formula & symmetry & case & theory & result & observed \\
\hline
MnBrCl & Pmn21, orthorhombic & - & r²SCAN+U & density ρ 3.79 g cm⁻³; energy relative to competing phases 38 meV atom⁻¹ & - \\
CuZnTaSe4 & I222, orthorhombic & - & vdW-DF-cx & theoretical offset of the lowest direct gap above the band gap Eg in a free-standing single layer 0.00 eV; isolated-layer ionization energy IE (work function if metallic) 5.70 eV; vacuum level offset ΔE_vac between the two sides of an isolated layer 0.00 eV; theoretical bandgap difference ΔEg (isolated layer minus bulk crystal) 0.18 eV; isolated-layer net areal moment density m/A 0 μB per nm² & - \\
UIr2Si2 & P4/nmm, tetragonal & - & DFT-PBE & density ρ 13.48 g cm⁻³; energy relative to competing phases -78 meV atom⁻¹; cohesive energy of the solid 6.81 eV atom⁻¹; total DOS at the Fermi energy 1.34 per eV per atom & - \\
BaLu2O4 & Cmcm, orthorhombic & - & DFT-r2SCAN & theoretical band gap Eg 3.22 eV & - \\
BC8N & R3m, rhombohedral & - & DFT-PBE & enthalpy of formation -0.04 eV atom⁻¹ & - \\
La2PtSi3 & Fmmm, orthorhombic & - & DFT-r2SCAN & enthalpy of formation -1.10 eV atom⁻¹ & - \\
ScRu2Si2 & Pbcm, orthorhombic & without spin polarization & DFT-r2SCAN & bulk modulus B 199 GPa & - \\
Ti2SiP & P21/m & - & DFT-r2SCAN & bulk modulus B 141 GPa & - \\
Yb7Pb3O2 & I4/mmm, tetragonal & - & DFT-r2SCAN & enthalpy of formation -1.55 eV atom⁻¹ & - \\
MgSO4 & Cmcm, orthorhombic & - & DFT-r2SCAN & V/N 11.0 Å³ per atom & volume = 10.96 Å³/atom (4 K, diffraction) \\
Li2LuYO4 & P21/m, monoclinic & - & DFT-HSE06 & net spin moment 0.00 μ_B/atom & - \\
Ti2NiIr & I4/mmm, tetragonal & - & DFT-r2SCAN & V/N 14.1 Å³ per atom & - \\